Computed values

- La2Pt2Pb (P4/mbm): r2SCAN+rVV10 density 11.69 g/cm³, energy above competing phases -34 meV/atom, cohesive energy 5.89 eV/atom, states at Fermi level 0.46 per eV per atom
- GdHfTeI5 (P2/m): DFT (r2SCAN) density 5.33 g/cm³, energy above competing phases 72 meV/atom, cohesive energy 3.62 eV/atom
- LaAsSe (Pnma): DFT (PBE) net moment 0.00 μB/atom
- Ni3SnSiP (Cmc21): DFT (r2SCAN) energy of formation -0.39 eV/atom
- MnSnF6 (R-3): DFT (PBE) net moment 0.00 μB/atom
- MgNiSi (Cmcm): DFT (PBEsol) density 4.62 g/cm³, states at Fermi level 0.21 per eV per atom
- BiCuCl4 (I41/a): DFT (r2SCAN) density 4.93 g/cm³, cohesive energy 2.85 eV/atom
- VO (R3m): r2SCAN+U+rVV10 volume 10.0 Å³/atom; vs experiment: VO (Fm-3m): volume = 8.57 Å³/atom (diffraction)
- LiFe2SbO6 (Fdd2): the learned potential PET-OMATPES, at its own relaxed structure and not DFT's volume, as a learned potential alone relaxes it 10.79 Å³ per atom, formation energy, as a learned potential alone relaxes it -1.629 eV per atom, energy above rivals, as a learned potential alone relaxes it 91 meV per atom
- Mn2O3 (I4/m): DFT (r2SCAN) computed least direct gap 0.53 eV; vs experiment: Mn2O3 (ζ, perovskite, P-1): band gap = 0.45 eV (direct)
- antiperovskite Ca3SnO: DFT (r2SCAN) bulk modulus 60 GPa
- LiMnCrCl6 (R3): DFT (r2SCAN) energy above competing phases 27 meV/atom
- LaYbAs (P4/nmm): r2SCAN+rVV10 density 8.01 g/cm³, energy above competing phases 92 meV/atom, cohesive energy 4.32 eV/atom, states at Fermi level 0.81 per eV per atom
- Gd2MnOs3 (P63/mmc): DFT (r2SCAN) density 14.38 g/cm³, energy above competing phases -64 meV/atom, cohesive energy 6.20 eV/atom, states at Fermi level 0.64 per eV per atom
- Li2GeBr4 (P4/mmm): r2SCAN+rVV10 net moment 0.00 μB/atom
- Li4Ba3Ti2N6 (P21/c): r2SCANh energy of formation -1.05 eV/atom
- La5S8I15 (Cm): DFT (r2SCAN) volume 45.1 Å³/atom
- BaCaAuCl2F3 (Cmme): hybrid DFT (HSE06) computed least direct gap 3.22 eV
- Si2O3ClF (R3m): hybrid DFT (HSE06) computed band gap 7.36 eV
- ThAl2 (Fd-3m): DFT (r2SCAN) shear modulus 56 GPa, Young's modulus 139 GPa
- Bi2O2Se (I4/mmm): r2SCAN+rVV10 density 9.58 g/cm³, energy above competing phases -70 meV/atom, cohesive energy 3.81 eV/atom
- Cs5MnO4 (P-1): DFT (r2SCAN) volume 27.8 Å³/atom
- CsFeSnSe3 (Fmmm): r2SCAN+rVV10 density 4.95 g/cm³, energy above competing phases 49 meV/atom, cohesive energy 3.64 eV/atom
- Mn3Fe2O2F8 (P-421m): DFT (r2SCAN) volume 11.9 Å³/atom
- CsPbIO6 (P312): an optimally tuned hybrid with spin-orbit coupling computed band gap 4.12 eV
- RbTi2F7 (P4/mmm): r2SCAN+U computed band gap 1.78 eV
- CaRe2O7 (Cmc21): DFT (r2SCAN) density 7.03 g/cm³, energy above competing phases 109 meV/atom, cohesive energy 5.74 eV/atom
- CrVBO7 (P1): r2SCAN+U volume 16.2 Å³/atom
- FeBe3 (Pm-3m): DFT (r2SCAN) energy of formation -0.16 eV/atom
- MoOs (Pm-3m): DFT (r2SCAN) density 15.83 g/cm³, cohesive energy 6.49 eV/atom, states at Fermi level 1.334 per eV per atom
- Mn3Fe2B2 (Amm2): DFT (r2SCAN) energy of formation -0.15 eV/atom
- CrSbO4 (I41md): PBE+U energy of formation -2.00 eV/atom